Calculated properties

crystal; symmetry; functional; result; experiment
TaHgO3; P-31m; r²SCAN+rVV10; volume 18 Å³ per atom; -
Re3Ce2Si5; P4/mnc; DFT-r2SCAN; "largest atomic moment 0.47 μB; magnetisation 0.00 T; size of the spin polarisation at Fermi level 0.0 %; lead of parallel spins over the best other order -6 meV per magnetic atom"; -
BaAg3KS3; P-6c2; DFT-HSE06; calculated least direct gap 2.78 eV; -
ZnNa2H4; I-42d; DFT-r2SCAN; volume 14 Å³ per atom; -
Ga3Ti2Zr3; P6_3/mcm; DFT-PBE; net moment 0.0 μB per atom; -
VCrO4; Cmmm; DFT-PBE; "largest atomic moment 1.92 μB; magnetisation 0.60 T; size of the spin polarisation at Fermi level 100 %; lead of parallel spins over the best other order 41 meV per magnetic atom"; VCrO4 (Cmcm): ordered moment = 2.1 μB (powder, for Cr, 4.2 K, low-resolution neutron diffraction)
TlLi3O2; R-3m; DFT (LDA); "reflectance at 58.4 nm by TDDFT 2.1 %; reflectance at 30.4 nm by TDDFT 0.70 %; depth of absorption at 58.4 nm by TDDFT 20.2 nm; depth of absorption at 30.4 nm by TDDFT 15.6 nm"; -
RbI; P6_3/mmc; r²SCAN+rVV10; volume 61 Å³ per atom; RbI (Fm-3m): volume = 49.21 Å³/atom (diffraction)